Computed values

trigonal Bi2Sr2Ba (space group P-3m1), on the lattice of BaSr2Sb2
functional: DFT (r2SCAN)
lowest q = 0 optical phonon frequency ν_opt (minus sign if imaginary): 52.94 1/cm

tetragonal NiCoRh4La2B2 (space group I4/mmm)
functional: rev-vdW-DF2
remark: doubtful: it includes the strain energy of another functional's geometry
enthalpy of formation: -0.57 eV/atom

cubic CuNi4Sc (space group F-43m), at 6 GPa
functional: hybrid DFT (HSE06)
calculated VBM–CBM gap: 0.00 eV

PtS-type PtO
functional: DFT (r2SCAN)
remark: doubtful: two programs disagree under PBEsol
V/N: 13.0 Å³ per atom
measured: volume = 12.34 Å³/atom (diffraction)

rhombohedral InScN2 (space group R-3m), +2.4% biaxial strain in the (0001) plane
functional: DFT (r2SCAN)
out-of-plane strain normal to (0001): -1.243 %

monoclinic W10ScY (space group C2/m)
functional: GAM
density of electronic states g(E) within roughly 0.4 eV on either side of the Fermi level: 0.735 states/eV per atom
formation energy referenced to the Cmmm phases of ScW5 and YW5: 5.483 meV atom⁻¹

CoPt (space group P4/nmm), on the lattice of RuPt
functional: hybrid DFT (HSE06)
remark: doubtful: the cell isn't fully relaxed
net spin moment: 1.22 μ_B/atom
measured: unstrained CoPt (tetragonal, P4/mmm): saturation moment per atom = 1.18 μB (low temperature)

InSe (space group C2/m), -0.75% biaxial strain in the (100) plane
functional: rVV10
remark: doubtful: it relaxed to a cell whose proportions differ from the given one's by over 8%
lowest q = 0 optical phonon frequency ν_opt (minus sign if imaginary): 49.36 1/cm

rhombohedral AlIn3As4 (space group R3m)
functional: DFT (r2SCAN)
V/N: 27.0 Å³ per atom

hexagonal AlIn3O6 (space group P-6m2), +1.6% uniaxial strain along [11-20]
functional: rSCAN
calculated VBM–CBM gap: 1.75 eV

monoclinic ZnMg3SeTe3 (space group Cm), +1.5% biaxial strain in the (100) plane
functional: DFT-PBEsol
V/N: 30.7 Å³ per atom

CaCuAl4Ge2 (space group R-3m)
functional: PET-OMat-S (machine-learned potential)
elastic tensor component C44: 38.37 GPa
Poisson's ratio (Voigt–Reuss–Hill average): 0.247
polycrystalline longitudinal elastic wave velocity vl: 5.570 km s⁻¹
speed of sound (shear waves, polycrystal): 3.229 km s⁻¹
Debye temperature from elastic wave velocities: 395.6 K

tetragonal In2MgS4 (space group I-42m)
functional: DFT-PBEsol
static dielectric constant κ: 8.9

tetragonal AlAgPtPd (space group I4/mmm)
functional: hybrid DFT (HSE06)
calculated VBM–CBM gap: 0.00 eV

Al4SiC4 (space group P63mc)
functional: hybrid DFT (HSE06)
a: 3.270 angstrom
unit-cell parameter c: 21.67 angstrom
volumetric mass density: 3.046 g/cm3
avg. NN distance rNN: 1.935 angstrom
distance from aluminum to the closest atom in its first coordination shell: 1.907 angstrom
longest Al bond length in the first coordination shell: 2.143 angstrom
measured: a = 3.275, c = 21.708 Å (hexagonal, Al/Si disordered on 2a sites, 300 K, neutron powder diffraction), density = 3.03 g/cm³ (hexagonal)

trigonal Cu2Mg2Ba3P4 (space group P-3m1)
functional: HSE12s
calculated minimum vertical band gap: 1.396 eV

hexagonal AgCaSb (space group P63mc)
functional: PET-OMAD-S (machine-learned potential)
elastic tensor component C44: 35.93 GPa
Poisson's ratio (Voigt–Reuss–Hill average): 0.260
polycrystalline longitudinal elastic wave velocity vl: 3.987 km s⁻¹
speed of sound (shear waves, polycrystal): 2.272 km s⁻¹
Debye temperature from elastic wave velocities: 260.8 K

trigonal ZrCu2As2 (space group P-3m1)
functional: MACE-MPA-0 (machine-learned potential)
B0: 100 GPa

triclinic SiGeO4 (space group P1), +0.5% biaxial strain in the (100) plane
functional: DFT-PBEsol
remark: without LO-TO splitting
highest optical phonon frequency at Γ: 1086 1/cm

monoclinic Zr3Mg2SrN6 (space group C2/m)
functional: DFT-PBEsol
polycrystalline longitudinal elastic wave velocity vl: 7.705 km s⁻¹
speed of sound (shear waves, polycrystal): 4.543 km s⁻¹
Debye temperature from elastic wave velocities: 645.1 K

orthorhombic NiCuBa2Ge6 (space group Amm2), on the lattice of Ba2CuAgGe6
functional: DFT (r2SCAN)
density of electronic states g(E) within roughly 0.2 eV on either side of the Fermi level: 0.344 states/eV per atom

ErVO4 (space group I41/a)
functional: DFT (r2SCAN)
enthalpy of formation: -3.30 eV/atom

rhombohedral Sb (space group R-3m), -1% biaxial strain in the (11-20) plane
functional: hybrid DFT (HSE06)
calculated VBM–CBM gap: 0.00 eV
measured: unstrained Sb (amorphous): band gap = 0.1 eV

monoclinic TeBr3 (space group Cm), at 1.5 GPa
functional: r²SCAN+D4
V/N: 31.4 Å³ per atom